Calculations on monoclinic HfO6SnSr2 (space group P2_1/c, no. 14) with DD-r2SCANH with spin-orbit coupling yield an excess of the least direct gap over the band gap by DD-r2SCANH of 0.03 eV.
Calculations on cubic calcium pyroniobate (space group Fd-3m, no. 227) with r2SCAN yield a net moment of 0.00 μB per atom.
Calculations on tetragonal AgOPTh (space group P4/nmm, no. 129) with r2SCAN yield an electronic permittivity of 12.85, a lowest optical vibration of 58 cm⁻¹, a highest vibration at Γ, with the longitudinal shift of 566 cm⁻¹ and a frequency of Ag in step with its own copies of 108 cm⁻¹.
Calculations on Mg2SnO4 (space group R3m) with HSE06 yield a calculated least direct gap of 2.74 eV.
Calculations on tetragonal AlCa2H2Li (space group P-4m2, no. 115) with r2SCAN yield a density of 1.63 g/cm³, an energy above competing phases of 138 meV/atom, a cohesive energy of 2.63 eV/atom and a states at Fermi level of 0.24 per eV per atom.
With r2SCAN, we obtain for KBC7 (space group Amm2) a net moment of 0.00 μB per atom.
Calculations on SrSbF (space group P4/nmm) with r2SCAN yield a width of the hyperbolic range of photon energy of 2.58 eV, a chroma C* of 15, a lightness L* of 84, a redness a* of -4, a yellowness b* of 14 and a least plasma energy over polarisations of 0.48 eV.
Calculations on hexagonal BaGe3 (space group P6_3/mmc, no. 194) (wavelength: 633, thickness: 10) with PBEsol yield a mean absorption of a small sphere in water from 700 to 1350 nm of 3.4 μm² per μm³ and a mean ε2 of the transitions between bands from 800 to 2500 nm of 14.7.
With r2SCAN, we obtain for Rh6BiSbAs3 (space group P-6m2) an energy of formation of -0.42 eV per atom.
With r2SCAN+rVV10, we obtain for 1T-SnSe2 (space group P-3m1) a volume of 26.3 Å³ per atom. When it is measured, the volume is 25.74 Å³/atom (diffraction).
Calculations on tetragonal HfO6Pb2Ti (space group P4mm, no. 99) with r2SCAN yield a density of 9.02 g/cm³, an energy above competing phases of 15 meV/atom and a cohesive energy of 6.02 eV/atom.
With r2SCANh, we obtain for monoclinic CaK2Te4Zn2 (space group C2/m, no. 12) a net moment of 0.00 μB per atom.
Calculations on hexagonal strontium oxide (space group P6_3/mmc, no. 194) with r2SCAN+rVV10 yield a volume of 16.9 Å³ per atom. In the lab, SrO (Fm-3m) shows a volume of 17.19 Å³/atom (298 K, diffraction).
With HSE06, we obtain for monoclinic barium azide (space group C2/m, no. 12) a static permittivity of 7.6. In the lab, Ba(N3)2 (P21/m) shows a static permittivity of 7.7.
Calculations on Li2ZrTl (space group Fm-3m) with r2SCAN yield a net moment of 0.00 μB per atom.
With r2SCAN, we obtain for L10 iron platinum a largest atomic moment of 3.29 μB, a magnetisation of 1.49 T, a size of the spin polarisation at Fermi level of 56 % and a lead of parallel spins over the best other order of 24 meV per magnetic atom. In the lab, it shows an ordered moment of 2.8 μB (for Fe, by neutron diffraction, on a bulk sample) and a net moment of 1.7 μB/atom.
Calculations on rutile-type ZrO2 (space group P42/mnm) with r2SCAN+rVV10 yield a calculated least direct gap of 4.12 eV. Measurements on ZrO2 (monoclinic, P21/c) find a smallest direct gap of 5.3 eV (electron energy loss spectroscopy).
Calculations on Mg2Ti2AlB10 (space group P6/mmm) with r2SCAN yield a phonon-limited resistivity at 300 K along the best direction in r2SCAN of 5.03 μΩ cm, a ratio of the highest to the lowest resistivity by direction in r2SCAN of 3.6, a phonon-limited resistivity at 77 K by Ziman's formula in r2SCAN of 0.15 μΩ cm, a rise of the phonon-limited resistivity with temperature at 300 K of 0.611 % per K, a Drude lifetime of the electrons at 300 K in r2SCAN of 41.7 fs and a plasma energy in r2SCAN of 4.21 eV.
Calculations on cubic K2NbO6Sb (space group Fm-3m, no. 225) with PBEsol (remark: without LO-TO splitting) yield a top optical phonon of 845 cm⁻¹.
Calculations on monoclinic ordered Hg0.3Zn0.7Cl2 (space group C2, no. 5) with r2SCAN+rVV10 yield a calculated least direct gap of 3.09 eV.
With r2SCAN, we obtain for monoclinic HMoNbO6 (space group Pc, no. 7) an energy of formation of -2.21 eV per atom.
Calculations on MoAl5 (space group R-3c) with r2SCAN yield a spin polarisation of the current, negative for the minority spin of 0.0 %, a lowest plasma frequency of any direction of 3.83 eV, a highest plasma frequency of any direction of 4.11 eV, a resistivity times mean free path of 21.6 10⁻¹⁶ Ω m², a resistivity times mean free path, along the best axis of 19.9 10⁻¹⁶ Ω m² and a resistivity times mean free path, along the worst axis of 22.6 10⁻¹⁶ Ω m².
Calculations on orthorhombic Ge3Sn2Y3 (space group Cmcm, no. 63) with r2SCAN+rVV10 yield an energy of formation of -0.79 eV per atom.
With isotropic Eliashberg theory in PBEsol, we obtain for orthorhombic Ca2Si3Zn (space group Imm2, no. 44) a superconducting temperature by isotropic Eliashberg theory of 0.5 K.
With r2SCAN+rVV10 with independent particles and HSE06's gap, at long wavelengths, we obtain for tetragonal AuKS2 (space group P4/mbm, no. 127) a long-wave birefringence by independent particles of 0.660 and a long-wave refractive index by independent particles of 2.54.
Calculations on MgGe2As2S2 (space group P-3m1) with r2SCAN+rVV10 yield a hole mass in the lightest direction of 0.54 mₑ, a hole mass in the heaviest direction of 2.09 mₑ, a density-of-states mass of the holes of 1.24 mₑ, a holes' distance to the next band at their edge of 0.00 eV, a holes' least distance to the next band, among the states near their edge of 0.00 eV and a distance from the holes' edge to the other spin's of 0.00 eV.
With r2SCAN, we obtain for orthorhombic Bi4O12Ti2Zr (space group Aea2, no. 41) a density of 7.80 g/cm³, an energy above competing phases of 33 meV/atom and a cohesive energy of 5.38 eV/atom.
Calculations on double perovskite cesium sodium bismuth chloride with r2SCAN yield a net moment of 0.00 μB per atom.
With r2SCAN, at 0 K, by one route, we obtain for wurtzite-stannite copper zinc silicon sulfide a spontaneous polarisation of 69.2 μC/cm².
Calculations on orthorhombic Al2CuMg (space group Cmcm, no. 63) (wavelength: 532, thickness: 10) with PBEsol yield a least plasma energy over polarisations of 5.50 eV, a reflectance at 532 nm of 72 %, a plasmonic quality −ε1/ε2 at 532 nm of 0.49, a lightness L* of 87, a redness a* of 0.00 and a yellowness b* of -6.
Calculations on orthorhombic AlN5SiTh2 (space group Ima2, no. 46) with r2SCAN yield a density of 8.69 g/cm³, an energy above competing phases of 11 meV/atom and a cohesive energy of 6.54 eV/atom.
With HSE06, we obtain for hexagonal C7O21Pb6Sn (space group P6_3, no. 173) a calculated band gap with spin-orbit coupling of 3.84 eV.